{"formula": "C40 Si2V", "sg": "P6_422", "xc": "PBEsol", "atomic volume [Å³/atom]": 12.5, "experiment": "volume 12.82 Å³/atom (diffraction)"}
{"formula": "rhombohedral B4C", "xc": "rVV10", "atomic volume [Å³/atom]": 7.4}
{"formula": "B2BaCuO5", "sg": "C2", "xc": "HSE06+D3", "atomic volume [Å³/atom]": 12.8, "experiment": "volume 13.04 Å³/atom (diffraction)"}
{"formula": "cubic H2Pr", "xc": "OFR2", "atomic volume [Å³/atom]": 13.9, "experiment": "volume 13.99 Å³/atom (diffraction)"}
{"formula": "tetragonal O4PbW", "xc": "PBE0", "atomic volume [Å³/atom]": 15.2, "experiment": "volume 15.04 Å³/atom (290 K, diffraction)"}
{"formula": "half-Heusler BiErPd", "xc": "r2SCAN+rVV10", "atomic volume [Å³/atom]": 24.0}
{"formula": "hexagonal PbPt", "xc": "r2SCAN", "atomic volume [Å³/atom]": 22.3, "experiment": "volume 21.49 Å³/atom (diffraction)"}
{"formula": "calcite-type CMgO3", "xc": "r2SCAN", "atomic volume [Å³/atom]": 9.3, "experiment": "volume 9.32 Å³/atom (diffraction)"}